Computed values

MgO6Si2V (No. 15); r2SCAN+U; calculated smallest direct gap: 2.53 eV
CuO6V2 (No. 15); r2SCAN+U; calculated smallest direct gap: 1.08 eV
AlCl6Cs2Cu (No. 15); HSE06; calculated smallest direct gap: 4.82 eV; calculated band gap with SOC: 4.74 eV; theoretical density: 2.62 g/cm³; decomposition energy (negative if stable): 24 meV per atom
CsMgN3W (No. 20); HSE06; calculated smallest direct gap: 2.21 eV
MoS8 (No. 2); HSE06; calculated smallest direct gap: 2.03 eV
Br4NaY (No. 13); HSE06; calculated smallest direct gap: 5.18 eV
Sr5O2(AsO3)(AsO4) (P21); HSE06; calculated smallest direct gap: 4.91 eV; theoretical density: 4.41 g/cm³
MoTe4W (No. 8); HSE06; calculated smallest direct gap: 1.37 eV; calculated band gap with SOC: 1.00 eV
B2HfMgO6 (No. 148); HSE06; calculated smallest direct gap: 6.95 eV; calculated band gap with SOC: 6.77 eV
Al3GaSb4 (No. 160); HSE06; calculated smallest direct gap: 1.32 eV; calculated band gap with SOC: 1.10 eV
Li3O4Ta (No. 217); HSE06; calculated smallest direct gap: 6.08 eV [experimental value: Li3O4Ta (alloy, Fm-3m): smallest direct gap = 4.95 eV (diffuse reflectance)]
Cl4Cs2Ge (No. 42); HSE06; calculated smallest direct gap: 2.79 eV; calculated band gap with SOC: 2.74 eV
C3Sc4 (No. 166); HSE06; calculated smallest direct gap: 0.69 eV
F6Te (No. 148); HSE06; calculated smallest direct gap: 6.92 eV
rhombohedral AlO3Sm; HSE06 (remark: 4f levels left out); calculated smallest direct gap: 6.24 eV
B2Ba3Te6 (No. 167); HSE06; calculated smallest direct gap: 2.48 eV; calculated band gap with SOC: 2.22 eV; theoretical density: 4.82 g/cm³; decomposition energy (negative if stable): 201 meV per atom
La2CeYTi2O10 (Pmn21); HSE06; calculated smallest direct gap: 2.52 eV
CdO6Sb2 (No. 162); HSE06; calculated smallest direct gap: 3.87 eV; calculated band gap with SOC: 3.56 eV [experimental value: optical gap = 3.48 eV (at an unstated temperature, from a diffuse-reflectance Tauc plot, on a powder)]
CMo6Te8 (No. 148); r2SCAN; calculated smallest direct gap: 0.35 eV
La2O3 (No. 186); HSE06; calculated smallest direct gap: 5.18 eV [experimental value: La2O3 (C-form, Ia-3): optical gap = 5.6 eV (film, onset of strong absorption, UV absorption edge)]
BeLiO4V (No. 82); r2SCANh; calculated smallest direct gap: 5.09 eV; theoretical density: 2.85 g/cm³; decomposition energy (negative if stable): 15 meV per atom
AsInTeZn (No. 160); HSE06; calculated smallest direct gap: 1.02 eV; calculated band gap with SOC: 0.81 eV
CaGa2O4 (No. 33); HSE06; calculated smallest direct gap: 4.86 eV; theoretical density: 4.39 g/cm³; decomposition energy (negative if stable): 1 meV per atom
HgHfO3 (P-1); HSE06; calculated smallest direct gap: 4.40 eV; theoretical density: 9.32 g/cm³; decomposition energy (negative if stable): 25 meV per atom
SSn (No. 198); HSE06; calculated smallest direct gap: 2.16 eV [experimental value: SSn (α, orthorhombic): smallest direct gap = 1.3 eV]
BeReON2H (R3m); HSE06; calculated smallest direct gap: 2.87 eV
Mg2Zn3TeS4 (P21); HSE06; calculated smallest direct gap: 3.51 eV; calculated band gap with SOC: 3.40 eV
Br3CsGe (No. 19); HSE06+D3; calculated smallest direct gap: 3.89 eV; calculated band gap with SOC: 3.65 eV; theoretical density: 4.32 g/cm³; decomposition energy (negative if stable): 20 meV per atom
NiP4Pd (No. 2); r2SCAN+D4; calculated smallest direct gap: 0.63 eV; calculated band gap with SOC: 0.44 eV
CsCuZnHfS4 (Ama2); HSE06; calculated smallest direct gap: 3.34 eV
Cl3Ga (No. 64); HSE06; calculated smallest direct gap: 5.43 eV
Ge4HfO10 (No. 12); HSE06; calculated smallest direct gap: 5.73 eV